Calculated properties

## wurtzite InP (P63mc)
DFT-PBEsol results
m_e*: 0.05 m₀
experiment: InP (P63mc): electron mass = 0.078 m_e (nanostructure, along c, magneto-photoluminescence up to 29 T)

## Mg2SnSiAs4 (I-4), -2% biaxial strain in the (100) plane
DFT (LDA) results
m_e*: 0.13 m₀

## francium potassium aluminum chloride Fr2KAlCl6 (Fm-3m)
DFT-PBEsol results
m_e*: 0.38 m₀

## vacancy-ordered double perovskite cesium chloroplatinate, +1.6% strain along the [110] axis, no transverse cell relaxation
WC results
remark: doubtful
m_e*: 0.88 m₀

## tin disulfide (Fd-3m), at 2 gigapascals
PBEsol+D3(BJ) results
m_e*: 0.33 m₀

## K5AgO2Se (P4/mmm), -1% [001] uniaxial strain
PBEsol+D3 results
m_e*: 0.47 m₀

## zircon-type lutetium orthovanadate
HLE16 results
m_e*: 1.62 m₀

## C6H16O4P2 (P-1), at 4 gigapascals
HSE06+D3 results
m_e*: 0.96 m₀